First-principles data

| formula | symmetry | system | experiment | theory | V/N [Å3/atom] |
|---|---|---|---|---|---|
| GaAlAsSb | No. 26 | - | - | DFT-LDA | 25.3 |
| CsRb3S2 | No. 115 | - | - | DFT (r2SCAN) | 40.8 |
| AlNbO4 | No. 216 | - | - | SevenNet-0+D3(BJ) (machine-learned potential) | 24.3 |
| h-MgO | P63/mmc | at 8 GPa | MgO (Fm-3m) at ambient pressure: volume 9.44 Å³/atom (diffraction) | rigid-ion Morse (force field) | 10.7 |
| RbKZn2P2 | No. 164 | - | - | hybrid DFT (HSE06) | 25.6 |
| Y2SnGe | Pm | - | - | hybrid DFT (HSE06) | 25.0 |
| Pt7Ni2 | No. 162 | +1.6% biaxial strain in the (11-20) plane | - | SevenNet-0 (machine-learned potential) | 15.0 |
| Hf3Zr2S6Se4 | No. 156 | at 1 GPa | - | r2SCAN+D3(BJ) | 22.9 |
| Mg2SO | No. 65 | - | - | DFT (PBEsol) | 17.3 |
| La2PSb | No. 123 | - | - | hybrid DFT (HSE06) | 31.4 |
| MgGa2SnO6 | No. 164 | - | - | rVV10 | 12.1 |
| Ga2AlB2Sb5 | No. 8 | - | - | DFT (PBEsol) | 23.9 |
| LuPt3B | P4mm | - | - | DFT (r2SCAN) | 15.5 |
| BS | No. 164 | - | - | rVV10 | 14.1 |
| Al3AsSb2 | P3m1 | -1.6% biaxial strain in the (0001) plane | - | PET-MAD-S 1.6 (machine-learned potential) | 26.6 |
| alpha-AgGaO2 | No. 166 | -1% uniaxial strain along [11-20] | unstrained AgGaO2 (Pna21): volume 13.59 Å³/atom (293 K, diffraction) | PET-OMAD-S (machine-learned potential) | 11.9 |
| Mg2Si | No. 225 | +1.5% biaxial strain in the (110) plane | unstrained Mg2Si (Fm-3m): volume 21.22 Å³/atom (diffraction) | hybrid DFT (HSE06) | 21.7 |
| Au2HgGeS2Te2 | No. 42 | - | - | DFT (PBEsol) | 26.4 |
| BaTiNiAs2 | I-4m2 | - | - | DFT (PBEsol) | 20.9 |
| SnGeS4 | No. 7 | - | - | r2SCAN+D3(BJ)-ATM | 25.3 |
| h-BN | P63/mmc | -1.2% biaxial strain in the (0001) plane | unstrained BN (P63/mmc): volume 9.04 Å³/atom (diffraction) | DFT-LDA | 8.4 |
| ZnGeO3 | No. 15 | - | - | DFT (PBEsol) | 11.2 |
| ZrPdAuSn | F-43m | - | - | HSE12s | 18.7 |
| HgZn4S2Se3 | No. 160 | - | - | r2SCAN+rVV10 | 22.4 |